Computed values

With PBEsol, we obtain for GeSi2N4 (Pm) (-1% biaxial strain in the (100) plane) a longest Si–neighbour distance in the first coordination sphere of 1.763 Å and a (100) out-of-plane strain of 0.797 %.

Calculations on sodium tantalum oxide (P4/mbm) (at 8 GPa) with LDA yield a calculated density of 7.619 g/cm³, a ⟨dNN⟩ of 2.033 Å and a shortest interatomic distance involving Ta of 1.946 Å. Measurements on NaTaO3 (Pnma) at ambient pressure find a density of 7.127 g/cm³ (single crystal).

Calculations on Mg2CdPI2Cl (P4/mmm) (-1% uniaxial strain along [001]) with PBE yield a calculated band gap of 0.00 eV.

Calculations on ordered RuGe0.2Si0.8 (R-3m) with LDA yield an electronic DOS in a window of about ±0.2 eV centered on the Fermi energy of 0.149 states/eV per atom.

With PBEsol, we obtain for HfNbP2 (hafnium niobium phosphide) (P-6m2) an electronic DOS in a window of about ±0.4 eV centered on the Fermi energy of 0.430 states/eV per atom.

Calculations on wurtzite indium(III) arsenide with SCAN yield a mean atomic volume of 28.2 A^3/atom. As measured, InAs (F-43m) has a volume of 27.79 Å³/atom (diffraction).

Calculations on demicheleite-(Br) (bismuth sulfide bromide) with PBE+D3(BJ) (remark: doubtful) yield a harmonic average of the effective mass of holes over crystal directions of 0.732 m_0.

Calculations on the Fe-Co-Pt-Ni compound Fe3Co4PtNi4 (Pmm2) with EAM (force field) yield a Hill-averaged shear modulus GH of 57.01 GPa, an isotropic Young's modulus in the Voigt–Reuss–Hill (VRH) scheme of 153.7 GPa, a ν_VRH of 0.348, a longitudinal sound speed in the polycrystalline material of 4.899 km/s, a transverse elastic wave velocity in the polycrystal of 2.368 km/s and a Debye temperature ΘD from the average sound velocity of 352.7 K.

Calculations on a sheet of As with PBEsol yield a lattice constant a of 3.695 Å, a cell length b of 4.448 Å, a ⟨dNN⟩ of 2.457 Å and a height difference Δz between the highest and lowest atoms of 2.398 Å.

Calculations on ScCuFe2S4 (scandium copper iron sulfide) (P4/mmm) with PBE yield a formation energy from the elements of -0.45 eV atom⁻¹.

Calculations on Be2ZnH6 (beryllium zinc hydride) (C222) with PBEsol yield a mean atomic volume of 9.7 A^3/atom.

With revPBE, we obtain for ordered Ba0.5Sr0.5TiO3 (P4/mmm) (-1.2% biaxial strain in the (100) plane) a mean atomic volume of 12.6 A^3/atom.

With LDA, we obtain for ditantalum silicide (I4/mcm) (+2% biaxial strain in the (100) plane, other dimensions held) (remark: without LO-TO splitting) a highest-frequency Γ mode without LO–TO splitting of 405 1/cm.

With PBEsol, we obtain for AgAuRe2O8 (silver gold rhenium oxide) (I-4) (remark: doubtful) a harmonic average of the effective mass of holes over crystal directions of 2.229 m_0.

Calculations on W3MoTe8 (P-6m2) with rVV10 yield a C33 of 50.63 GPa, a C44 of 16.99 GPa and a ν_VRH of 0.218.

With PBEsol, we obtain for ordered AlP0.25As0.5Sb0.25 (Amm2) a calculated lowest direct band-gap energy E_dir of 0.642 eV.

Calculations on ordered Cd2Sb3I0.5Cl0.5 (C2) with r²SCAN yield a calculated density of 5.550 g/cm³, a ⟨dNN⟩ of 2.782 Å, a lattice constant a of 8.799 Å, a cell length b of 10.47 Å, a unit-cell edge length c of 8.889 Å and a cell angle beta (conventional cell) of 101.2 °.

With PET-OMat-S+D3(BJ) (machine-learned potential), we obtain for ordered InP0.375As0.625 (Pm) a bulk modulus B of 57 GPa.

Calculations on barium iron tantalate (Fm-3m) with PBE yield a maximum local spin moment of 3.998 Bohr magnetons.

With r2SCAN+D3(BJ), we obtain for aluminum monoselenide (C2/m) a calculated band gap of 1.55 eV.

With PBE, we obtain for Y2In3N5 (yttrium indium nitride) (I4/mmm) (remark: doubtful: the gap is so narrow that the bands may be inverted) an effective mass of electrons of 0.09 m_0.

Calculations on CaFCl (P4/nmm) (+1.5% biaxial strain in the (001) plane) with optB88-vdW yield a calculated band gap of 5.83 eV.

Calculations on Sr2SbF (P4/mmm) with SevenNet-0 (machine-learned potential) yield a minimum optical phonon frequency ω_min at the Γ point (imaginary modes negative) of 51.04 1/cm.

Calculations on ordered In0.75Al0.25N (Pm) (-2.25% uniaxial strain along [010]) with PBE yield a longest In–neighbour distance in the first coordination sphere of 2.239 Å and a mean ε_trans of 0.610 %.